(11-20) Zn<sub>2</sub>Hg<sub>2</sub>Se<sub>2</sub>TeS surface in R3m, t<sub>film</sub> = 8.6 Å | GGA-PBE | electron affinity χ: 4.5 eV
(010) monoclinic NaOH surface, t<sub>film</sub> = 11.8 Å | r2SCAN+D3(BJ) | electron affinity χ: 1.1 eV
(11-20) SnGeSe<sub>2</sub> surface in R3m, t<sub>film</sub> = 6.2 Å | optB88-vdW | electron affinity χ: 4.3 eV
(11-20) In<sub>2</sub>NAs surface in R3m, t<sub>film</sub> = 3.9 Å | PW91 | electron affinity χ: 3.9 eV
(11-20) AlIn<sub>4</sub>PAs<sub>4</sub> surface in R3m, t<sub>film</sub> = 4.3 Å | r²SCAN | electron affinity χ: 3.5 eV
indium aluminum phosphide InAlP<sub>2</sub> in R3m, (11-20) surface plane, t<sub>film</sub> = 9.9 Å | r2SCAN+rVV10 | electron affinity χ: 4.3 eV
Ge<sub>4</sub>H, freestanding sheet, outermost H replaced by Cl | HSE | electron affinity χ: 5.6 eV
geikielite (TiMgO<sub>3</sub>), (0001) surface plane, t<sub>film</sub> = 13.9 Å | GGA-PBE | electron affinity χ: 2.3 eV
cadmium mercury selenide CdHgSe<sub>2</sub> in P3m1, (11-20) surface plane, t<sub>film</sub> = 6.5 Å | GGA-PBEsol | electron affinity χ: 4.3 eV
Mg2CdHgTe4 in Cm, (010) surface, 7.0 Å film | HSE06@PBE | electron affinity χ: 3.6 eV
gallium aluminum nitride GaAlN<sub>2</sub> in R3m, (11-20) surface plane, t<sub>film</sub> = 7.8 Å | GGA-PBEsol | electron affinity χ: 3.8 eV
molybdenum tungsten selenide MoWSe<sub>4</sub>, Cr dopant on a W site in a sheet, x_Cr = 25% | r²SCAN (remark: doubtful) | electron affinity χ: 4.1 eV
Ge<sub>2</sub>PBr, freestanding sheet | GGA-PBE | electron affinity χ: 4.3 eV
BiSbTe<sub>3</sub>, freestanding sheet | r²SCAN (remark: doubtful) | electron affinity χ: 4.3 eV
(10-10) hexagonal CdTe surface, t<sub>film</sub> = 4.0 Å | r2SCAN+rVV10 | electron affinity χ: 3.5 eV [measured: CdTe (F-43m): electron affinity 4.28 eV (p-type)]
Al3PAs2 in P3m1, (11-20) surface, 8.0 Å film | SCAN | electron affinity χ: 4.2 eV
trigonal Ge3SSeTe in No. 156, 2D slab, 1 monolayer | LDA (remark: doubtful) | electron affinity χ: 5.7 eV
(110) chalcopyrite SnZnAs<sub>2</sub> surface, t<sub>film</sub> = 4.1 Å | rSCAN | electron affinity χ: 4.3 eV
gallium aluminum oxide GaAlO<sub>3</sub> in R3c, (11-20) surface plane, t<sub>film</sub> = 7.3 Å | GGA-PBEsol | electron affinity χ: 4.8 eV
(110) Sb<sub>4</sub>Se<sub>3</sub>Te<sub>3</sub> surface in P-1, t<sub>film</sub> = 7.0 Å | GGA-PBEsol | electron affinity χ: 4.3 eV
rhombohedral GeSe in R3m, (11-20) surface, 15.7 Å film | LDA | electron affinity χ: 4.4 eV [measured: GeSe (Pnma): electron affinity 4.27 eV (ionisation energy less the band gap)]
Ga<sub>2</sub>SeS in R3m, freestanding sheet, 1 layer thick | HSE06@PBE (remark: doubtful) | electron affinity χ: 3.6 eV
(110) half-Heusler SnAuY surface in F-43m, t<sub>film</sub> = 4.7 Å | GGA-PBEsol | electron affinity χ: 3.5 eV
3R-MoSe<sub>2</sub>, freestanding sheet, 4-layer | rev-vdW-DF2 (remark: doubtful) | electron affinity χ: 4.2 eV
hafnium oxide HfO<sub>2</sub>, (001) surface slab, approx. thickness 8 Å, W instead of the outermost Hf | HSE06@PBE | electron affinity χ: 3.0 eV
(100) intermetallic KMgBi surface in P4/nmm, t<sub>film</sub> = 4.9 Å | GGA-PBEsol | electron affinity χ: 2.4 eV
(11-20) ZnSiAsSb surface in R3m, t<sub>film</sub> = 8.2 Å | GGA-PBE | electron affinity χ: 4.4 eV
TiO2(B) in C2/m, (110) surface, 3.6 Å film | GGA-PBEsol | electron affinity χ: 4.4 eV [measured: TiO2 (phase not stated): electron affinity 4.8 eV (single crystal, (110) face, derived from measured work function minus bulk Fermi level depth, UPS and conductivity)]
(11-20) Sr<sub>2</sub>H<sub>3</sub>I surface in P-3m1, t<sub>film</sub> = 8.5 Å | r²SCAN | electron affinity χ: 1.0 eV
SrH2 in Fm-3m, (311) surface, 10.6 Å film | r²SCAN | electron affinity χ: 1.9 eV
GaAl<sub>2</sub>Se<sub>2</sub>S, freestanding sheet | GGA-PBE | electron affinity χ: 3.8 eV
BeZnO2 in P3m1, (11-20) surface, 4.5 Å film | optB86b-vdW | electron affinity χ: 3.8 eV